DFT results

Calculations on 1T-tantalum(IV) sulfide (+1.2% biaxial strain parallel to (0001)) with r2SCAN+D3(BJ) yield a cell volume per atom of 19.7 Å³/atom. In experiments on unstrained TaS2 (Fmm2), the volume is 35.06 Å³/atom (diffraction).